When the (0001) facet of delta-Al3Ni2 (d_slab = 14.7 Å) is calculated with PBE+D2, the DOS within ~0.2 eV of EF is 0.262 states/eV per atom.
We ran r²SCAN on Ga substituting for Sn (site 1 of 2) in Sn3GeO8 (space group Cmmm) (1 in 6) and found that its substitutional energy is 1.6 eV.
We ran SCAN on a substitutional Te impurity at the P site in ordered In0.75Ga0.25P (space group P-43m, No. 215) (25% Te doping) and found that its calculated widest gap in the density of states around EF is 0.217 eV and its calculated E_gap (HOMO-LUMO) is 0.000 eV. When In0.75Ga0.25P (P63mc) is measured, the band gap is 1.6 eV (nanostructure, 10 K, photoluminescence assigned to band-to-band emission).
When a substitutional Ga impurity at the In site in ZnInAlS4 (space group R3m, No. 160) (1 in every 4 substituted) is calculated with PBE+D3(BJ), the calculated E_gap (HOMO-LUMO) is 1.279 eV.